GeBiSbTe4 (R3m, rhombohedral), freestanding sheet, 1 layer thick; vdW-DF-C09 (remark: doubtful); VBM depth below vacuum 5.09 eV
WMoGeSi3 (Amm2), (010) surface, 9.2 Å film; PBE (remark: doubtful); DOS near EF (about ±0.2 eV) 0.517 states/eV per atom
Au2O3 (Fdd2, orthorhombic); PBE; theoretical smallest direct gap 1.136 eV
ordered WSe1.25Te0.75 (Pm, monoclinic); PBE+rVV10L; theoretical width of the largest electronic gap close to EF 0.851 eV; theoretical HOMO-LUMO gap 0.851 eV
SeS (P4/mmm, tetragonal), (001)-oriented surface, 13.7 Å thick film; PW91; workfunction 5.13 eV
ZnHf3N (Cmcm, orthorhombic), O at the N position, 1 of 6 replaced; r²SCAN+rVV10; DOS near EF (about ±0.4 eV) 0.537 states/eV per atom
MgZn2O3 (I-4m2), neutral Mg-on-Zn antisite, under -2.4% of biaxial strain in the (001) plane, 30-atom cell; HSEsol; theoretical width of the largest electronic gap close to EF 3.245 eV; theoretical HOMO-LUMO gap 3.245 eV [measured: MgZn2O3 (alloy, P63mc): band gap 3.99 eV (film, optical transmission)]
Sn2HgAg5 (Pm, monoclinic); r2SCAN; DOS near EF (about ±0.4 eV) 0.249 states/eV per atom
r-BN, freestanding sheet, layer count 4; LDA (remark: doubtful); CBM depth below vacuum 2.23 eV [measured: BN (cubic, F-43m): electron affinity -0.3 eV]
Fe3Co (Cmmm), (010) surface, 4.0 Å film; LDA; workfunction 4.14 eV
GaB4N5 (R3m, rhombohedral); HSE06; theoretical width of the largest electronic gap close to EF 3.568 eV; theoretical HOMO-LUMO gap 3.568 eV
CuPt-ordered GaAs0.5Sb0.5 (R3m, rhombohedral), Te at the Sb position, 1 of 7 replaced; PBEsol; DOS near EF (about ±0.4 eV) 0.127 states/eV per atom
NiNaSe2 (C2/c, monoclinic); PBE; DOS near EF (about ±0.2 eV) 0.664 states/eV per atom
Na2HCl (R-3m, rhombohedral), S at the Cl position, -0.8% biaxial strain in the (0001) plane (cubic {111}), 1 in 7 substituted; PW91; theoretical width of the largest electronic gap close to EF 3.851 eV; theoretical HOMO-LUMO gap 0.000 eV
Ti3CN2 (P-3m1, trigonal); r2SCAN; DOS near EF (about ±0.2 eV) 0.379 states/eV per atom
Hf2CSn MAX phase, neutral Sn vacancy, relative to the pure elements, supercell of 32 atoms; PBE (remark: doubtful: it includes the strain energy of another functional's geometry); defect formation enthalpy ΔHf 2.27 eV
ZnMg5O6 (C2/m, monoclinic), F at the O position (next to 6 Mg), 1 of 12 replaced; PBEsol; theoretical HOMO-LUMO gap 0.000 eV
ordered Hf0.25Ti0.75O2 (C222, orthorhombic); HSEsol; theoretical width of the largest electronic gap close to EF 3.686 eV; theoretical HOMO-LUMO gap 3.686 eV
Sc4SeTeS4, sheet; PBE; mixing energy relative to isostructural Sc4SeTe5 and Sc4SeS5 sheets 41.99 meV atom⁻¹
MnSe (R-3m, rhombohedral); PBEsol; theoretical width of the largest electronic gap close to EF 0.306 eV; theoretical HOMO-LUMO gap 0.306 eV [measured: MnSe (NaCl type, Fm-3m): band gap 2.5 eV]
BiSbSe2Te (R3m, rhombohedral), I at the Te position, 1 of 7 replaced; r²SCAN+D3(BJ); lattice parameter a 4.220 Å; c-axis length 29.52 Å; avg. dopant–NN distance (3 neighbors) 3.207 Å; change in cell volume per atom 1.586 %
Ti2NaO4 (Fd-3m, cubic); AM05; mean atomic volume 11.5 A^3/atom [measured: Ti2NaO4 (Pnma): volume 10.51 Å³/atom (diffraction)]
MoW2Te4Se2, freestanding sheet; revTPSS; VBM depth below vacuum 4.87 eV
Mo3NbS7Se (P3m1, trigonal), neutral S on the Mo site (site 1 of 3), 36-atom supercell; PBE+D3(BJ); average nearest-neighbor outward relaxation at the defect site 0.081 Å; maximum host-atom displacement 0.168 Å
LiCoOSe (R3m), (11-20) surface, 4.7 Å film; PBEsol; surface energy 0.99 J/m²
Zn2CdSe3 (Imm2, orthorhombic), (010)-oriented surface, 6.2 Å thick film; MACE-MPA-0 (machine-learned potential); surface energy 0.33 J/m²
Ga3As2Sb (Imm2, orthorhombic), (100)-oriented surface, 4.1 Å thick film; PBEsol; surface energy 0.51 J/m²
Bi4PO4Cl (C2/m, monoclinic), (010)-oriented surface, 3.8 Å thick film; PBEsol; VBM depth below vacuum 4.36 eV
wurtzite CdS (P6_3mc, hexagonal), Au at the Cd position, 1 of 18 replaced; BLYP (remark: doubtful); total magnetic moment per cell 0.329 μ_B; maximum site-projected spin moment 0.085 μ_B
WZ GaAs, (11-20)-oriented surface, 12.0 Å thick film; HSE06@PBE; theoretical smallest direct gap 1.797 eV [measured: bulk GaAs (cubic, F-43m): band gap 1.4 eV (298 K)]
GeSb2Se2Te2, Bi substituting for Te (3-fold site) in a sheet, 1 in 8; PBEsol (remark: doubtful: the moment doesn't fit the electron count, so bands are partly filled on this k-mesh); total magnetic moment per cell 0.782 μ_B; maximum site-projected spin moment 0.110 μ_B
WMoTe4 (Pm), neutral W vacancy (site 1 of 2), 24-atom cell, from the pure elements; vdW-DF-C09 (remark: doubtful: it includes the strain energy of another functional's geometry); defect formation enthalpy ΔHf 1.55 eV